Calculations on PbMg₂CdZn₂Se₆ [No. 8] with WC yield a computed electronic band gap of 1.4 eV.
Calculations on CdHgZnSe₃ [No. 156] with mBJ yield a directionally averaged hole effective mass (harmonic mean) of 0.304 m_0.
Calculations on TaNbRh2Pt2Zn2 [C222] with HSE06 yield a frequency of the lowest Γ-point optical mode (negative values denote imaginary frequencies) of 83.37 cm^-1.
With PBEsol, we obtain for Be₂CdHgSe₄ [No. 82] a formation energy per atom of -0.6 eV per atom.
Calculations on Mg₂LaTaO₆ [No. 148] with r²SCAN+rVV10 yield a formation energy per atom of -3.2 eV per atom.
As measured, YNbO4 (C2/c) has an optical gap of 4.1 eV (absorbance spectrum). Calculations on yttrium niobate (YNbO₄) [No. 14] with HSE06 yield a computed electronic band gap of 3.6 eV.
With B1WC, we obtain for PbZn₃Hg₂S₅Se [No. 8] a computed electronic band gap of 1.5 eV.
As measured, unstrained NiTiO3 (R-3) has a highest zone-centre phonon of 705 cm⁻¹ (powder, Raman spectroscopy). With HSE06, we obtain for ilmenite-type nickel titanate (-0.5% uniaxial strain along [0001]) (remark: not the ground state; without LO-TO splitting) a highest phonon wavenumber at q = 0 (without LO–TO splitting) of 724 cm^-1.
With TPSSh, we obtain for Ti₆In₂O [No. 225] (remark: doubtful) a computed electronic band gap of 0.5 eV.
With r2SCAN, we obtain for Cd₄STe₃ [No. 121] a directionally averaged hole effective mass (harmonic mean) of 0.301 m_0 and a largest normal-mode wavenumber at the simulation cell's Brillouin-zone center of 250.2 cm^-1.
Calculations on LuZnNO [No. 123] with r2SCAN yield a crystallographic density Dx of 9.419 g/cm³, a mean NN distance of 2.163 angstrom, a lattice parameter along the a axis of 3.319 angstrom, a c-axis length of 4.325 angstrom and a mean distance between the zinc site and the 6 closest atoms of 2.286 angstrom.
In the lab, PbTiO3 (P4mm) shows an electronic permittivity of 7 (300 K) and a refractive index of 2.668 (ceramic, at 633 nm). With PBEsol, we obtain for tetragonal perovskite lead titanate a mean electronic dielectric constant ε∞ of 6.992, an isotropically averaged refractive index n(λ → ∞) of 2.644 and a signed birefringence (nε − nω) of -0.106.
Calculations on Cs2HgClBr3 [Immm] with r2SCAN yield a volume of 39 Å^3/atom.
When In0.8Ga0.2As (alloy, zinc blende, F-43m) is measured, the band gap is 0.55 eV (film, 77 K, photoluminescence). Calculations on In₄GaAs₅ [No. 82] (on the lattice of In4GaP5) with HSEsol yield a computed lowest direct bandgap of 1.060 eV.
Calculations on BaCaGeS4 [P21/m] with r2SCAN yield a mean electronic dielectric constant ε∞ of 4.666 and an isotropically averaged refractive index n(λ → ∞) of 2.160.
Calculations on Mg3ZnTe4 [Cm] with HSE06 yield a crystallographic density Dx of 4.134 g/cm³, a mean NN distance of 2.732 angstrom, a lattice parameter along the a axis of 16.71 angstrom, a b of 4.507 angstrom, a c-axis length of 7.830 angstrom and a lattice parameter β (conventional cell) of 117.9 deg.